Simulation summary

Within rev-vdW-DF2, Bi2Te3 (C2/m) (at 0.5 GPa) is found to have a cell parameter a of 15.67 angstrom, a unit-cell parameter b of 4.339 angstrom, a length of lattice vector c of 9.843 angstrom, a mass density of 7.969 g/cm^3, a mean nearest-neighbour (NN) spacing of 2.995 angstrom and a shortest center-to-vertex distance in the Bi coordination polyhedron of 2.981 angstrom. Measurements on Bi2Te3 (rhombohedral, R-3m) at ambient pressure find a density of 7.85 g/cm³. Within r2SCAN meta-GGA, AgHg2GaTe4 (I-42m, #121) ((001) plane strained biaxially by -1.5%) is found to have a cell parameter a of 6.365 angstrom, a length of lattice vector c of 12.92 angstrom, a mass density of 6.910 g/cm^3, a mean nearest-neighbour (NN) spacing of 2.707 angstrom, a shortest center-to-vertex distance in the Ag coordination polyhedron of 2.778 angstrom and a maximum first-shell Ag–neighbour separation r_max of 2.778 angstrom. Within DFT (PBEsol), UIrAl (P-62m, #189) is found to have a cell parameter a of 6.795 angstrom, a length of lattice vector c of 4.085 angstrom, a mass density of 13.94 g/cm^3 and a mean nearest-neighbour (NN) spacing of 2.704 angstrom. In the lab, it shows a = 6.958 Å (295 K). Pt6CuSb (I4/mmm, #139) was studied in r2SCAN meta-GGA, where its cell parameter a equals 5.602 angstrom, its length of lattice vector c equals 7.902 angstrom, its mass density equals 18.16 g/cm^3 and its mean nearest-neighbour (NN) spacing equals 2.797 angstrom.